First-principles data

Task: estimate the GGA-PBEsol result for neutral $\mathrm{O_{i}}$ in Al2 Ga2 Ge1 O8 (C2/m, monoclinic) (39-atom supercell, referenced to the pure elements).
Answer: energy of formation 2.41 eV

Q: What does optB86b-vdW give for a (100) film of TaGa2Al (about 8 Å thick, with In for the outermost Al)?
A: The electronic density of states near the Fermi level (within about 0.2 eV) is 0.548 states/eV per atom.

Task: estimate the GGA-PBEsol result for $\mathrm{Nb_{W}}$ in tungsten iridium oxide WIrO$_4$ (P-42$_1$m, tetragonal) (25% Nb substitution).
Answer: unit-cell parameter a 4.631 Å, c-axis length 6.220 Å, average nearest-neighbor distance at the 6-coordinate dopant site 2.004 Å and relative change in volume per atom 0.661 %

Task: estimate the r²SCAN result for a neutral Si vacancy (site 5 of 9) in GeSi9C4 (Cm) (42-atom cell).
Answer: largest displacement of a host atom 0.455 Å

Task: estimate the LAK result for $\mathrm{Bi_{Li}}$ in LiPt$_2$ intermetallic (Fd-3m, cubic) (12.5% Bi substitution) (remark: doubtful).
Answer: electronic density of states near the Fermi level (within about 0.4 eV) 0.318 states/eV per atom

Task: estimate the HSE06@PBE result for F1 Hf1 N1 (P-1, triclinic).
Answer: calculated electronic band gap 4.19 eV

Task: estimate the PET-OMat-S+D3(BJ) (machine-learned potential) result for Sb2 Se1 Te2 (R3m, rhombohedral).
Answer: atomic volume 29.8 Å^3/atom
When Sb2 Se1 Te2 (R-3m) is measured, the volume is 30.32 Å³/atom (302 K, diffraction).

Q: What does PET-MAD-S 1.6 (machine-learned potential) give for rock-salt SrS (Fm-3m)?
A: The atomic volume is 27.7 Å^3/atom.
Experiment gives SrS (Fm-3m) a volume of 27.27 Å³/atom (diffraction).

Task: estimate the GW (G0W0@PBE) result for N4 O2 Si2 Ti1 Zr1 (P1, triclinic).
Answer: calculated electronic band gap 4.56 eV

Q: What does GGA-PBE give for the (110) facet of BaSi$_2$ (barium disilicide) (I4$_1$/amd, tetragonal) (slab thickness = 8.3 Å)?
A: The electronic density of states near the Fermi level (within about 0.2 eV) is 0.508 states/eV per atom.

Q: What does optB88-vdW give for the (11-20) surface of InGa2As3 (P3m1) (4.1 Å film)?
A: The ionization energy is 5.23 eV.

Task: estimate the GGA-PBE result for ordered Mg$_{0.5}$Zn$_{0.5}$O(11-20) (R-3m, rhombohedral) (slab thickness = 6.0 Å).
Answer: ionization energy 4.62 eV

Q: What does GGA-PBEsol give for ordered Al$_{0.75}$In$_{0.25}$N (P-43m, cubic)?
A: The polycrystalline shear modulus in the Voigt-Reuss-Hill approximation is 95.32 GPa, the Hill Young's modulus E$_H$ is 243.8 GPa, the excess enthalpy over a mechanical mixture of F-43m InN and F-43m AlN is 45.01 meV/atom, the ν (Hill average) is 0.279, the Vickers hardness predicted by an empirical model is 14.39 GPa and the speed of sound (longitudinal, polycrystalline) is 8.317 km s⁻¹.

Task: estimate the GGA-PBEsol result for the (010) facet of platinum palladium silicide PtPdSi$_2$ (Pmc2$_1$, orthorhombic) (slab thickness = 18.0 Å).
Answer: mean nearest-neighbour distance 2.404 Å, film thickness (nucleus to nucleus) 16.75 Å and minimum interatomic distance 2.363 Å

Q: What does RPBE give for neutral $\mathrm{Ni_{Pd}}$ (site 3 of 3) in rubidium palladium nickel sulfide Rb$_4$Pd$_3$Ni$_3$S$_8$ (C2, monoclinic) (36-atom simulation cell)?
A: The calculated width of the largest electronic gap close to E$_F$ is 0.976 eV and the calculated energy gap between occupied and unoccupied states is 0.976 eV.

Q: What does PET-OMat-S+D3(BJ) (machine-learned potential) give for neutral $\mathrm{Hg_{i}}$ in ordered Mg$_{0.5}$Hg$_{0.5}$Te (R3m, rhombohedral) (28-atom supercell, referenced to the pure elements)?
A: The energy of formation is 1.05 eV.

Q: What does PBE+D3(BJ) give for a neutral Cu interstitial in TeSe (P3221) (24-atom cell, Se-rich)?
A: The energy of formation is 1.09 eV.

Task: estimate the SCAN result for Al substituting for Ge in alpha-GeSe (Pnma) (25% Al).
Answer: calculated energy gap between occupied and unoccupied states 0.000 eV

Q: What does DFT-LDA give for the (110) surface of TiAu2 (I4/mmm) (7.2 Å film)?
A: The workfunction is 5.00 eV.

Q: What does r2SCAN+rVV10 give for ordered ZnSe$_{0.5}$S$_{0.5}$ (P3m1, trigonal)?
A: The calculated direct band gap is 2.009 eV.

Task: estimate the r²SCAN result for the (100) facet of YNi$_2$B$_2$C (yttrium nickel borocarbide) (I4/mmm, tetragonal) (slab thickness = 7.1 Å).
Answer: workfunction 4.09 eV

Q: What does r²SCAN give for $\mathrm{N_{O}}$ (site 3 of 6) in ordered Al$_{1.5}$Ga$_{0.5}$O$_3$ (Cm, monoclinic) (on 1 of 24 sublattice sites)?
A: The net magnetic moment of the simulation cell (spin only) is 1 Bohr magnetons and the max. atomic spin moment m$_s$ is 0.526 Bohr magnetons.

Q: What does GGA-PBE give for the (010) surface of Sc3Al2N5 (Immm) (8.9 Å film)?
A: The electron affinity is 3.01 eV.

Task: estimate the PBE+D3(BJ) result for β-silicon carbide(110) (H-terminated 7.7 Å slab).
Answer: ionization energy 5.11 eV